DFT-PBEsol gives AcOCl (P4/nmm) a calculated Eg (direct) of 4.224 eV.

HSE12s predicts that LaFAt2 (R3m) has a calculated Eg (direct) of 3.105 eV.

DFT (LDA) predicts that the (001) surface of Ba2GeO4 (I4/mmm) (19.4 Å film) has a calculated Eg (direct) of 2.439 eV.

sX-LDA gives Mg2Al2S3Te2 (P-3m1) a calculated Eg (direct) of 3.257 eV.

HISS+SOC predicts that the (11-20) Ba2AuP surface (R3m) (9.1 Å thick film) has a calculated Eg (direct) of 0.978 eV.

vdW-DF3-opt1 gives the (3 1 1) K2Pt surface (Fm-3m) (11.3 Å thick film) a calculated Eg (direct) of 0.602 eV.

DFT-HSE06 predicts that ScIn3GaN5 (Imm2) has a calculated Eg (direct) of 1.412 eV and a hole effective mass (harmonic mean over directions) of 0.684 m_e.

HSEsol predicts that the (0 1 0) Bi3InS6 surface (P21/m) (4.0 Å thick film) has a calculated Eg (direct) of 2.132 eV.

DFT-PBEsol predicts that CsBaIrH6 (F-43m) has a calculated Eg (direct) of 2.930 eV.

HISS+SOC predicts that the (0 0 1) La2CrO6 surface (C2/c) (12.0 Å thick film) has a calculated Eg (direct) of 3.783 eV. In the lab, bulk La2CrO6 (C2/c) shows a band gap of 2.39 eV (powder, diffuse reflectance absorption edge).

DFT-HSE06 gives the (1 1 0) Sr2PtH6 surface (Cmce) (7.7 Å thick film) a calculated Eg (direct) of 3.001 eV.

HISS predicts that the (100) surface of YSc2N3 (P21/m) (11.3 Å film) has a calculated Eg (direct) of 1.238 eV.